* Zr$_{4}$NO [I4$_{1}$md, #109], -2% [001] uniaxial strain: GGA-PBEsol (remark: doubtful: the average over energy may be far from the value at the Fermi level itself, and can even change the other way) DOS within ~0.4 eV of E$_{F}$ 0.496 states/eV per atom
* Sr3Sb2O8 [R-3m], +1% biaxial strain in the (0001) plane: G0W0+BSE ground-state direct-exciton binding energy 0.942 eV, E$_{opt}$ (first bright exciton) 4.450 eV, real part of the complex refractive index at 589 nm with excitonic effects 1.852
* Sc$_{3}$Pt$_{2}$Ag [P4/mmm, #123]: GGA-PBEsol lowest ω$_{opt}$(Γ) (< 0 if imaginary) 63.03 cm^-1
* Mg2GeO4 [Fd-3m]: HSE06 hybrid DFT cell volume per atom 10 Å3/atom; vs observed: volume 10.01 Å³/atom (diffraction)
* TiMnPd$_{6}$ [P4/mmm, #123], at 10 GPa: GGA-PBEsol bulk modulus 243 GPa
* ordered In$_{0.5}$Al$_{0.5}$N [P$\bar{3}$m1, #164]: PET-OMat-S (machine-learned potential) E$_{form}$ -0.4 eV per atom
* La2Co2Ga [R-3m], on the lattice of La2Co2Si: HSE06 hybrid DFT computed E$_{g}$ 0.0 eV
* HRhS$_{2}$ [Pmn2$_{1}$, #31], (010)-plane biaxial strain: +0.8%: r2SCAN+rVV10 computed smallest direct gap 0.645 eV
* AgIn$_{3}$Sb$_{3}$ [I4mm, #107]: GGA-PBEsol density ρ 7.905 g/cm^3, mean nearest-neighbour (NN) spacing 3.126 Å, lattice constant a 3.237 Å, c 32.77 Å, ⟨d$_{NN}$⟩ (Ag site, 12-fold coordination) 3.067 Å
* YScIn$_{2}$N$_{4}$ [I$\bar{4}$m2, #119]: LMBJ electron effective mass m* 0.26 m₀
* NaMoIn2F6 [Fm-3m]: r2SCAN meta-GGA cell volume per atom 16 Å3/atom
* Zr$_{6}$C$_{3}$N$_{2}$ [C2/m, #12]: BEEF-vdW DOS within ~0.4 eV of E$_{F}$ 0.316 states/eV per atom
* Mg$_{3}$WO$_{6}$ [R3, #146]: GGA-PBEsol lowest ω$_{opt}$(Γ) (< 0 if imaginary) 188.2 cm^-1, average electronic part of the relative permittivity 4.145, polarization-averaged long-wavelength refractive index 2.036, birefringence Δn (n$_{e}$ − n$_{o}$) -0.016
* GaAl$_{2}$P$_{3}$ [P3m1, #156], +1.6% strain along [0001], no Poisson relaxation: GFN1-xTB (tight binding) lowest ω$_{opt}$(Γ) (< 0 if imaginary) 74.82 cm^-1
* ordered SnSe$_{0.75}$Te$_{0.25}$ [Cmmm, #65], (010)-plane biaxial strain: -1.2%: GGA-PBEsol strain energy E$_{s}$ 3.956 meV per atom, mean biaxial stress (tension positive) -1.956 GPa
* ordered TaW$_{4.5}$Mo$_{0.5}$ [P$\bar{3}$m1, #164]: r2SCAN meta-GGA DOS within ~0.4 eV of E$_{F}$ 0.364 states/eV per atom
* Fe$_{2}$Co$_{3}$Pt$_{4}$ [C2/m, #12]: EAM (force field) cell volume per atom 13 Å3/atom
* Ta$_{2}$CrCu [P4/mmm, #123]: r2SCAN meta-GGA bulk modulus 213 GPa
* ordered Ge$_{1.25}$Si$_{1.75}$C [Pm, #6], +1% [001] uniaxial strain: GFN1-xTB (tight binding) computed E$_{g}$ 0.0 eV
* C$_{6}$H$_{4}$ClNO$_{2}$ [P$\bar{1}$, #2], at 1.5 GPa: HSE06+D3 computed E$_{g}$ 4.4 eV
* Ir$_{4}$CuAuZn$_{6}$ [P2/m, #10]: r2SCAN+SOC cell volume per atom 14 Å3/atom
* tetragonal SrSnO$_{3}$: r2SCAN meta-GGA cell volume per atom 13 Å3/atom; vs observed: SrSnO3 (Pnma): volume 13.07 Å³/atom (diffraction)
* Sb2AlNAs2 [P-3m1]: WC cell volume per atom 19 Å3/atom
* Sr$_{3}$Au$_{6}$Zn$_{3}$AlGa$_{2}$ [F222, #22], (010)-plane biaxial strain: -1.5%: r2SCAN meta-GGA maximum first-shell Zn–neighbour separation r$_{max}$ 2.613 Å